Simulation summary

## Sr5Al9 (R-3m)
PET-MAD-S 1.6 (machine-learned potential) results
energy of formation: -0.30 eV per atom

## CoNi3Si4 (R3)
r2SCAN results
density of states within about 0.4 eV of the Fermi level: 0.307 states/eV per atom

## SnO (Pmn21), Cl substitutional on O (ClO), substituted fraction x = 1/16
revPBE+D3 results
remark: doubtful: the moment doesn't fit the electron count, so bands are partly filled on this k-mesh
net spin moment of the cell: 0.556 μB
largest spin moment on one atom: 0.183 μB

## hcp Al (P63/mmc), (11-20) face, 9.9 Å slab
LDA results
surface energy: 1.13 J/m²
experimental value: Al (fcc, Fm-3m): mean surface energy = 1.14 J/m²

## B2 CoFe (Pm-3m)
WC results
density of states within about 0.2 eV of the Fermi level: 0.661 states/eV per atom
spin polarisation near the Fermi level: -54.96 %
largest spin moment on one atom: 2.799 μB
experimental value: ordered moment = 3 μB (CuZn type, for Fe, ordered state)

## Ge2SbInS5 (P3m1), two-dimensional (2D) nanosheet, 2 ML
HSE06@PBE results
computed band gap: 0.84 eV

## BaCaZr2O6 (Imm2), (100) face, 5.8 Å slab
rigid-ion Morse (force field) results
surface energy: 1.76 J/m²

## HfTiO4 (Pmma), (100) face, 5.9 Å slab
PBE results
computed smallest direct gap: 2.538 eV

## Si5C2Ge3 (Imm2), (100) face, 3.5 Å slab
PBEsol results
ionization potential: 5.09 eV

## SnS2 (Fd-3m), (001) face, 10.4 Å slab
PBEsol results
surface energy: 0.39 J/m²

## anatase HfO2 (I41/amd)
MACE-MPA-0+D3(BJ) (machine-learned potential) results
volume: 14.1 Å³ per atom
experimental value: HfO2 (P21/c): volume = 11.53 Å³/atom (diffraction)

## TiW (Cmmm), (100) face, 11.0 Å slab
PBEsol results
work function: 3.91 eV

## Pt (Fm-3m), (001) surface, 9.9 Å film
MEAM (force field) results
surface energy: 2.27 J/m²
experimental value: Pt (Fm-3m): mean surface energy = 2.49 J/m² (by extrapolating the liquid's surface tension to 0 K)

## SrZrAs2 (R-3m), neutral Zr-on-Sr antisite defect (ZrSr), 28-atom host supercell
PBE+rVV10L results
density of states within about 0.4 eV of the Fermi level: 0.251 states/eV per atom

## δ′-NbN, neutral Nb vacancy (VNb), 36-atom simulation cell, N-rich chemical potentials
WC results
remark: doubtful: it includes the strain energy of another functional's geometry
defect formation energy: -0.74 eV

## SnZnSSe (P3m1)
PBE results
elastic constant C11: 75.51 GPa
elastic constant C12: 27.52 GPa
elastic constant C13: 4.10 GPa
elastic constant C33: 10.46 GPa
elastic constant C44: -3.72 GPa

## Ge2BiSb3Se8 (Cm)
HSE06 results
remark: doubtful: the step to a band edge, which was taken from another method's bands, may not hold here
computed band gap: 0.49 eV

## CdSnAs2 (R-3m), (11-20) face, 4.0 Å slab
r2SCAN results
surface energy: 0.28 J/m²

## HfTe2, Bi substitutional on Te (BiTe) in a sheet, substituted fraction x = 1/24
r2SCAN results
remark: doubtful: it includes the strain energy of another functional's geometry
substitution energy: 1.92 eV

## InGaN2 (Pmc21), (010) face, 17.5 Å slab
PET-OMat-S+D3(BJ) (machine-learned potential) results
surface energy: 1.73 J/m²

## In4As3P (P-43m)
GFN1-xTB (tight binding) results
shear modulus (Hill average): 14.99 GPa
Young's modulus (Hill average): 41.32 GPa
energy of mixing from InAs and InP in the F-43m structure: -18.67 meV/atom
Poisson's ratio (Hill average): 0.378
Vickers hardness (empirical estimate): 2.264 GPa
longitudinal speed of sound in a polycrystal: 3.774 km/s

## ZnCdIn4O8 (F-43m)
PBEsol results
computed widest gap near the Fermi level: 1.058 eV
computed gap between filled and empty levels: 1.058 eV

## Sc3InAlN5 (R3m), neutral Al-on-Sc antisite defect (AlSc) (site 3 of 3), 30-atom supercell, elemental reference states
LDA results
defect formation energy: 2.21 eV

## FePt3 (Pmmm)
PBE results
volume: 14.9 Å³ per atom
experimental value: FePt3 (Pm-3m): volume = 14.42 Å³/atom (diffraction)

## Pt3Pd3GeSi2 (Amm2)
PBEsol results
energy of formation: -0.62 eV per atom

## Mo2SSe2Te (P21/m)
r2SCAN+D3(BJ) results
hole mass (harmonic mean over directions): 1.113 m_e

## Pt3SeS5 (R3), sheet, 1 layer
PBE+D3(BJ) results
remark: doubtful
electron affinity: 4.64 eV

## YInScAlO6 (R3)
PBEsol results
elastic constant C44: 82.52 GPa
highest zone-centre vibration of the computed cell: 666.3 cm⁻¹
energy of mixing from Y2ScAlO6 and In2ScAlO6 in the R3 structure: 9.560 meV/atom
Poisson's ratio (Hill average): 0.293
longitudinal speed of sound in a polycrystal: 7.114 km/s
transverse speed of sound in a polycrystal: 3.849 km/s

## SnGeSi2O8 (Imm2), neutral H in an interstitial position (H_i), 36-atom host supercell
PBE+D3 results
computed widest gap near the Fermi level: 2.538 eV
computed gap between filled and empty levels: 0.000 eV

## TaWSe4 (P-6m2), P substituting for Se (next to 3 W), 1 in 16
vdW-DF2 results
remark: doubtful
density of states within about 0.4 eV of the Fermi level: 0.479 states/eV per atom

## rutile SnO2 (P42/mnm), (001) surface, 4.8 Å film
PBEsol results
mean distance to the nearest neighbour: 1.970 Å
distance between the film's outermost nuclei: 3.395 Å
shortest distance between two atoms: 1.955 Å

## Mg4GaBi (R-3m), Al substituting for Mg (10-fold site), 1 in 16
PBEsol results
lattice constant a: 4.633 Å
lattice constant c: 23.74 Å
mean distance from the doped site to its 10 nearest neighbours: 3.046 Å
change in volume per atom: -0.963 %